Calculated properties

1. Ag2CuInSe4 (space group I-42m), (100) surface, 14.2 Å film: DFT-HSE06 theoretical energy band gap 0.0 eV
2. RhGa4 (space group P-421c), (001) surface, 13.0 Å film: DFT-HSE06 theoretical energy band gap 0.0 eV
3. ZnInGa (space group C2/m): DFT-HSE06 theoretical energy band gap 0.0 eV
4. La2SnO5 (space group Pbam), (100) surface, 9.8 Å film: optB86b-vdW theoretical energy band gap 2.2 eV
5. BiTeS (space group C2/m), (110) surface plane, 12.3 Å thick layer: optPBE-vdW theoretical energy band gap 0.0 eV
6. Hf$_3$Pd$_2$NiGaAl$_2$ (space group Amm2), (010) surface plane, 18.2 Å thick layer: HISS theoretical energy band gap 0.0 eV
7. Mg2CdZnO4 (space group Cmmm): DFT-PBEsol theoretical energy band gap 0.9 eV
8. Ta$_2$NbWC$_4$ (space group P4mm), (110) surface plane, 4.4 Å thick layer: DFT-PBEsol theoretical energy band gap 0.0 eV
9. NaNiO2 (space group P21/c): DFT-HSE06 theoretical energy band gap 2.1 eV
10. Au$_2$Cu$_2$SnBi (space group I4mm), (100) surface plane, 6.3 Å thick layer: DFT-PBEsol theoretical energy band gap 0.0 eV
11. CaZnIn4, (110) film, about 13 Å thick (on the ordered crystal's own axes), with Li for the outermost Ca: DFT-r2SCAN theoretical energy band gap 0.0 eV
12. PdNiIn$_3$ (space group P$\bar{3}$m1), (11$\bar{2}$0) surface plane, 4.4 Å thick layer: DFT-PBEsol theoretical energy band gap 0.0 eV
13. CaLa$_4$N$_4$ (space group I4/m), (101) surface plane, 8.9 Å thick layer: DFT (LDA) theoretical energy band gap 0.0 eV
14. KBiS$_2$ (potassium bismuth sulfide) (space group P$\bar{3}$m1): DFT-PBEsol theoretical energy band gap 1.2 eV; vs experimental value: KBiS2 (R-3m): optical gap = 1.55 eV (at room temperature, by diffuse reflectance, on a powder)
15. LuTlS$_2$ (space group R$\bar{3}$m): DFT-HSE06 theoretical energy band gap 1.8 eV
16. IrCuZnGa (space group I$\bar{4}$m2), (100) surface plane, 9.5 Å thick layer: vdW-DF-C09 theoretical energy band gap 0.0 eV
17. W2B3 (space group Imm2): HISS theoretical energy band gap 0.0 eV
18. Mg$_3$HfAu$_4$ (space group P4/mmm): HISS theoretical energy band gap 0.0 eV
19. Sc3S2 (space group R-3m), (11-20) surface, 7.1 Å film: HISS theoretical energy band gap 0.0 eV
20. Cr5Ir (space group P4/mmm), (110) surface, 8.0 Å film: optB88-vdW (remark: doubtful) theoretical energy band gap 0.0 eV
21. Ga5PNAs2Sb (space group Cm): OFR2 theoretical energy band gap 0.0 eV
22. Mg$_2$YCu$_2$Ge$_2$ (space group R$\bar{3}$m), (11$\bar{2}$0) surface plane, 6.3 Å thick layer: DFT-r2SCAN theoretical energy band gap 0.0 eV
23. B$_3$NPAs (space group Cm), (010) surface plane, 7.4 Å thick layer: SG4 theoretical energy band gap 1.0 eV
24. CoTeO$_3$ (cobalt tellurite) (space group Pnma): HISS (remark: not the ground state) theoretical energy band gap 4.6 eV
25. ZrMnPt$_2$, slab cut parallel to the (100) plane, film thickness ~8 Å: DFT-r2SCAN theoretical energy band gap 0.0 eV
26. Zn$_2$ZrSn$_3$O$_{10}$ (space group Cm): DFT-HSE06 theoretical energy band gap 3.5 eV
27. SrRuNiO$_6$ (space group P312), (11$\bar{2}$0) surface plane, 10.0 Å thick layer: PBEsol+DMFT theoretical energy band gap 0.0 eV
28. Au$_6$CuAl$_2$ (space group Fmmm), (001) surface plane, 18.6 Å thick layer: DFT-PBEsol theoretical energy band gap 0.0 eV
29. Pd$_2$Te$_3$ (space group R$\bar{3}$m): r2SCAN-L theoretical energy band gap 0.0 eV
30. Cd6SSe5 (space group P31m): DFT-HSE06 theoretical energy band gap 1.7 eV
31. La$_5$Sn$_2$Ge (space group Pbam), (010) surface plane, 12.7 Å thick layer: vdW-DF2 theoretical energy band gap 0.0 eV
32. ZrIr$_2$In (space group I4/mmm): DFT (LDA) theoretical energy band gap 0.0 eV